Calculated properties

When SrB4O7 (Pmn21) is measured, the formation enthalpy is -3332.6 kJ/mol (orthorhombic, 298 K). Calculations on SrB4O7 (Pmn21) with r2SCAN yield a formation energy of -2.82 eV per atom.
Calculations on ε-Ni3N with r2SCAN yield a formation energy of 0.03 eV per atom.
With r2SCAN, we obtain for V5Te8 (#12) a formation energy of -0.55 eV per atom.
With r2SCAN, we obtain for ZnAlON (Pmc21) a formation energy of -1.70 eV per atom.
With r²SCAN+rVV10, we obtain for MgHgSi2As4 (#82) a formation energy of -0.23 eV per atom.
With r2SCAN, we obtain for MgIrF6 (#148) a formation energy of -2.48 eV per atom.
Calculations on NiPt2 (#62) with r2SCAN yield a formation energy of -0.10 eV per atom.
With r2SCAN, we obtain for tetragonal Ruddlesden-Popper Sr3Hf2O7 (#139) a formation energy of -3.51 eV per atom.
Measurements on OsAl (Pm-3m) find a formation enthalpy of -0.399 eV/atom (powder, direct synthesis calorimetry). With r2SCAN, we obtain for OsAl (#221) a formation energy of -0.44 eV per atom.
With vdW-DF-cx, we obtain for Bi2In2Te5 (#164) a formation energy of -0.20 eV per atom.
With r2SCAN, we obtain for four-layer hexagonal BaRuO3 (spin-restricted) a formation energy of -2.02 eV per atom.
With r2SCAN, we obtain for WOsBe (#62) a formation energy of 0.01 eV per atom.
Calculations on LiBeP (#129) with r2SCAN yield a formation energy of -0.67 eV per atom.
With r2SCAN, we obtain for NaYMgWO6 (#4) a formation energy of -2.92 eV per atom.
Calculations on ordered In1.5Ga0.5O3 (#206) with r2SCAN yield a formation energy of -1.87 eV per atom.
When Ca3Al2O6 (Pa-3) is measured, the formation enthalpy is -3587.8 kJ/mol (298.15 K). With r2SCAN, we obtain for Ca3Al2O6 (#12) a formation energy of -3.07 eV per atom.